DFT results

trigonal Eu2CuAlSn2 (P3m1, No. 156) by r2SCAN+rVV10 -> magnetic moment per atom 2.3 μ_B/atom
cubic PdIn4Br4 (P-43m, No. 215) by optB86b-vdW -> average volume per atom 31 Å³ per atom
cubic Ca2RhAu (Fm-3m, No. 225) by r2SCAN -> volumetric mass density 7.36 g cm⁻³, energy above the convex hull of competing phases 85 meV atom⁻¹, crystal binding energy relative to isolated atoms 3.81 eV atom⁻¹, electronic DOS g(E_F) 0.33 per eV per atom
tetragonal iron(III) tantalate (FeTaO4) (I4_1md, No. 109) by PBE -> average volume per atom 11 Å³ per atom
orthorhombic NaAg4GaO4 (C222_1, No. 20) by r2SCAN -> volumetric mass density 6.44 g cm⁻³, crystal binding energy relative to isolated atoms 3.57 eV atom⁻¹
ThSeS (P4/nmm) by r2SCAN+rVV10 -> volumetric mass density 7.85 g cm⁻³, crystal binding energy relative to isolated atoms 6.21 eV atom⁻¹
monoclinic ordered Br0.5Cl0.5O2 (P2_1, No. 4) by HSE06+D3 -> magnetic moment per atom 0.0 μ_B/atom
RbSiH3 (P21/m) by derived from G0W0 with the Bethe-Salpeter equation (from r2SCAN) -> calculated distance of the optical gap E_opt from 3.9 eV 0.55 eV
Rb4NaCr3F12 (I41md) by r2SCAN+U -> volumetric mass density 4.14 g cm⁻³, energy above the convex hull of competing phases 22 meV atom⁻¹
tetragonal LaRu2P2 (I4/mmm, No. 139) by PBE -> volumetric mass density 7.51 g cm⁻³, energy above the convex hull of competing phases -87 meV atom⁻¹, crystal binding energy relative to isolated atoms 5.99 eV atom⁻¹, electronic DOS g(E_F) 0.56 per eV per atom
tetragonal LiLaSiS4 (I-4, No. 82) by r2SCAN -> E_f -1.6 eV atom⁻¹
monoclinic NiV3S6 (C2/m, No. 12) by r2SCAN -> magnetic moment per atom 0.0 μ_B/atom
tetragonal Mo5B2P (I4/mcm, No. 140) by PBE -> average volume per atom 12 Å³ per atom
rhombohedral Li5Ni2Cu13 (R-3m, No. 166) by r2SCAN -> volumetric mass density 7.01 g cm⁻³, energy above the convex hull of competing phases 34 meV atom⁻¹, crystal binding energy relative to isolated atoms 3.36 eV atom⁻¹, electronic DOS g(E_F) 0.35 per eV per atom
trigonal CsAg3O2 (P-3m1, No. 164) by r2SCAN+rVV10 -> volumetric mass density 5.80 g cm⁻³, crystal binding energy relative to isolated atoms 3.11 eV atom⁻¹
SiF3 (C2/m) by r2SCAN+D4 -> calculated energy gap 7.3 eV
orthorhombic LaV2Ru2Be (Cmcm, No. 63) by r2SCAN+rVV10 -> average volume per atom 16 Å³ per atom
rhombohedral molybdenum(III) oxide (Mo2O3) (R-3c, No. 167) by r2SCAN+U -> degree of spin polarisation of a current flowing in the best direction 0.0 %, max. AM spin splitting 0.00 eV, mean altermagnetic band splitting 0.000 eV, altermagnetic (AM) stabilisation energy ΔE = min(E_non-AM) − min(E_AM) -195.2 meV per magnetic atom
orthorhombic copper thiochromite (CuCr2S4) (Pbam, No. 55) by PBE -> magnetic moment per atom 0.7 μ_B/atom [experiment: CuCr2S4 (Fd-3m): saturation moment per atom 0.6571 μB (polycrystal, 4.2 K, pendulum magnetometer)]
tetragonal CaGeN (P4/nmm, No. 129) by r2SCAN -> compression modulus 89 GPa
tetragonal Cs2MnCl5 (P4/mmm, No. 123) by r2SCAN+U -> calculated energy gap 1.2 eV
tetragonal LiPdBe (P4mm, No. 99) by r2SCAN -> modulus of rigidity (G) 35 GPa, elastic modulus (E) 84 GPa
tetragonal ScMn4P2 (P4_2/mnm, No. 136), double counting: fixed, kelvin: 600 by PBEsol+DMFT at 600 K with a fixed double counting -> relative DMFT spectral weight of the magnetic ions at the poorer gap edge (taken as 0 for no gap or a gap set by a wide band) 0.0 %
orthorhombic MgAlPS (Pca2_1, No. 29) by HSE06 -> calculated minimum vertical gap between the valence and conduction bands 3.90 eV